{"compound": "cubic double perovskite Ba2BiO6Y", "method": "PBE", "mean atomic volume [Å3/atom]": 16.3, "measured": "volume = 15.73 Å³/atom (diffraction)"}
{"compound": "roquesite (CuInS2)", "system": "(001)-plane biaxial strain: -2%", "method": "PBE", "strain energy per atom [meV per atom]": 4.116, "mean in-plane normal stress in the tension-positive convention [GPa]": -1.420}
{"compound": "Sr2ScTaO6", "space_group": "P4/mmm", "method": "LDA", "remark": "doubtful", "electron effective mass m* [m0]": 0.40}
{"compound": "rhombohedral AlBiO3", "space_group": "R3c, no. 161", "system": "(0001)-plane biaxial strain: -1.5%", "method": "r2SCAN", "computed direct gap E_g,dir [eV]": 3.430}